Calculated properties

optPBE-vdW run on Hf1 O8 Si2 Zr1 [I4̄], +1.2% isotropic strain within the (001) plane finished: calculated lowest direct bandgap = 4.327 eV
PET-OMat-S (machine-learned potential) run on Al7 As2 P2 Sb3 [R3m] finished: lowest ω_opt(Γ) (< 0 if imaginary) = 33.25 1/cm
TASK run on As2 Mg1 [I4₁22] finished: hole effective mass (harmonic mean over directions) = 0.423 m₀
DFT (PBEsol) run on bismuthyl fluoride [P6₃mc] finished: formation enthalpy = -1.74 eV atom⁻¹
DFT (PBEsol) run on Cd2ZnSe3 [P3m1] finished: lowest ω_opt(Γ) (< 0 if imaginary) = 31.05 1/cm, average lattice thermal conductivity at 300 K = 5.022 W/(m K), κ_L perpendicular to c at 300 K = 4.909 W/(m K), phonon thermal conductivity along the c-axis at 300 K = 5.250 W/(m K), directionally averaged lattice thermal conductivity at 300 K without isotope scattering = 5.133 W/(m K); vs observed: Cd2ZnSe3 (alloy, P63mc): thermal conductivity 2.449 W/(m K) (295 K, photopyroelectric diffusivity and effusivity)
DFT-LDA run on Cd1 Sc2 Se1 Te3 [P1] (remark: without LO-TO splitting) finished: highest Γ-point phonon frequency = 281 1/cm
SOGGA run on Co3 V1 Zn2 [P4/mmm] (remark: without LO-TO splitting) finished: highest Γ-point phonon frequency = 305 1/cm
r2SCAN meta-GGA run on Ba2 F5 Fr1 [I4/mmm], at the lattice parameters of FrPb₂F₅ (remark: without LO-TO splitting) finished: highest Γ-point phonon frequency = 373 1/cm
DFT-LDA run on Cu1 Y3 Zn2 [P3̄m1], at the lattice parameters of Y₃AuZn₂ finished: density of states within about 0.2 eV of the Fermi energy = 1.078 states/eV per atom
DFT (PBEsol) run on Cd2 S3 Se1 Zn2 [P1] (remark: without LO-TO splitting) finished: highest Γ-point phonon frequency = 329 1/cm
DFT (PBEsol) run on Pd3Au [I4/mmm], -2.25% biaxial strain in the (100) plane, other dimensions held finished: density of states within about 0.2 eV of the Fermi energy = 1.487 states/eV per atom, Fermi velocity averaged over the Fermi surface = 2.594 10⁵ m/s, E_strained − E_unstrained = 20.88 meV per atom, half-trace of the in-plane stress tensor (compression negative) = -10.64 GPa
r2SCAN meta-GGA run on Ba2 Bi2 O5 [P2₁/c] (remark: without LO-TO splitting) finished: highest Γ-point phonon frequency = 596 1/cm
r2SCAN meta-GGA run on chalcopyrite lithium indium disulfide [I4̄2d] finished: CBM effective mass = 0.32 m₀
TM run on Ag1 Mg4 Zr1 [P4/mmm] finished: mean atomic volume = 20.3 Å³ per atom
EV93 run on barium yttrium oxide [Fd3̄m] finished: average ε_∞ = 3.748, directionally averaged long-wavelength refractive index = 1.936, double refraction (n_e − n_o) = 0.000
PET-MAD-S 1.6 (machine-learned potential) run on Hg2 Li2 P1 Sb1 [R3m], uniaxial strain ∥ [11̄00]: -1.5%, transverse dimensions constant finished: lowest ω_opt(Γ) (< 0 if imaginary) = 23.30 1/cm